When the neutral point defect Ti_W in TiWO4 in No. 30 (24-atom cell) is calculated with PW91+U, the density of states within about 0.4 eV of the Fermi level is 0.442 states/eV per atom.
We ran GGA-PBE on the point defect Ga_Ge (site 2 of 2) in R8 germanium in No. 148 (1 in 32) and found that its density of states within about 0.4 eV of the Fermi level is 0.169 states/eV per atom.
When Al4CuRu in No. 123 is calculated with r²SCAN, the density of states within about 0.4 eV of the Fermi level is 0.342 states/eV per atom.
When InMnO3 in P63/mmc is calculated with LDA (remark: not the ground state), the density of states within about 0.4 eV of the Fermi level is 0.187 states/eV per atom, the spin polarisation near the Fermi level is -16.23 % and the largest spin moment on one atom is 3.356 μB. When InMnO3 (P63cm) is measured, the ordered moment is 3.25 μB (for Mn, at 1.5 K, by neutron diffraction, on a powder).
We ran LDA on the point defect Mo_Mn in PbAl2Mn2Ge in No. 99 (12.5% Mo) and found that its density of states within about 0.4 eV of the Fermi level is 0.615 states/eV per atom, its spin polarisation near the Fermi level is -28.71 %, its net spin moment of the cell is 13.95 μB and its largest spin moment on one atom is 1.992 μB.
When NiWSi in No. 38 is calculated with r²SCAN, the density of states within about 0.4 eV of the Fermi level is 0.559 states/eV per atom.
When the point defect Mn_Ni (site 2 of 2) in Ni3CoSi8 in No. 47 (1 in 6) is calculated with GGA-PBEsol, the density of states within about 0.4 eV of the Fermi level is 0.265 states/eV per atom.
We ran GGA-PBEsol on Sn2Cu3Ag3 in No. 6 and found that its density of states within about 0.4 eV of the Fermi level is 0.263 states/eV per atom.
When a 2D form of Ta2PdTe3Se3 is calculated with GGA-PBE, the density of states within about 0.4 eV of the Fermi level is 0.220 states/eV per atom.
We ran GGA-PBEsol on MgSi2 in R-3m (remark: doubtful) and found that its density of states within about 0.4 eV of the Fermi level is 0.240 states/eV per atom.
When MoTaS2Se2 in No. 156 (under -1.5% of biaxial strain in the (0001) plane) is calculated with rev-vdW-DF2, the density of states within about 0.4 eV of the Fermi level is 0.360 states/eV per atom.
When the neutral point defect V_Zr in ordered Hf0.5Zr0.5 in No. 187 (36-atom cell) is calculated with GGA-PBE, the density of states within about 0.4 eV of the Fermi level is 1.022 states/eV per atom.
We ran GGA-PBEsol on the point defect Sn_In (site 2 of 2) in indium metal in No. 194 (25% Sn) and found that its density of states within about 0.4 eV of the Fermi level is 0.478 states/eV per atom.
When the neutral point defect Sn_Ge in ordered Ge0.5SiSn0.5C in No. 156 (24-atom cell) is calculated with GGA-PBE, the density of states within about 0.4 eV of the Fermi level is 0.171 states/eV per atom.
When hcp Co in P63/mmc is calculated with rVV10, the density of states within about 0.4 eV of the Fermi level is 1.016 states/eV per atom, the spin polarisation near the Fermi level is -42.76 % and the largest spin moment on one atom is 1.572 μB. In experiments on Co (P63/mmc), the ordered moment is 1.71 μB (powder, for Co).
We ran SCAN on indium(II) sulfide in No. 225 and found that its density of states within about 0.4 eV of the Fermi level is 0.425 states/eV per atom.
We ran r²SCAN+SOC on the neutral point defect V_Ta in Al12WNbTa2 in No. 47 (32-atom cell) (remark: doubtful: the average over energy may be far from the value at the Fermi level itself, and can even change the other way) and found that its density of states within about 0.4 eV of the Fermi level is 0.242 states/eV per atom.
We ran LDA on the neutral point defect O_i in ordered Zr0.5Ti0.5N in No. 166 (28-atom cell) and found that its density of states within about 0.4 eV of the Fermi level is 0.352 states/eV per atom.
We ran GGA-PBE on the point defect Pd_Ru in AgIrRu2 in No. 47 (12.5% Pd) and found that its density of states within about 0.4 eV of the Fermi level is 1.138 states/eV per atom.
We ran LAK on TaMoAs4 in P1 and found that its density of states within about 0.4 eV of the Fermi level is 0.393 states/eV per atom.
When the neutral point defect Nb_Al in AlNbN2 in No. 164 (under +2.4% of biaxial strain in the (0001) plane (on the ordered crystal's own axes), 36-atom cell) is calculated with r²SCAN+D3(BJ)-ATM+SOC, the density of states within about 0.4 eV of the Fermi level is 0.313 states/eV per atom.
When the neutral point defect Si_Nb in NbYBe2Si2 in No. 164 (under +2% of biaxial strain in the (0001) plane (on the ordered crystal's own axes), 24-atom cell) is calculated with GGA-PBEsol, the density of states within about 0.4 eV of the Fermi level is 0.319 states/eV per atom.
We ran GGA-PBEsol on Hf5CN4 in No. 166 and found that its density of states within about 0.4 eV of the Fermi level is 0.261 states/eV per atom.
When copper monoxide in No. 131 is calculated with AM05, the density of states within about 0.4 eV of the Fermi level is 0.559 states/eV per atom.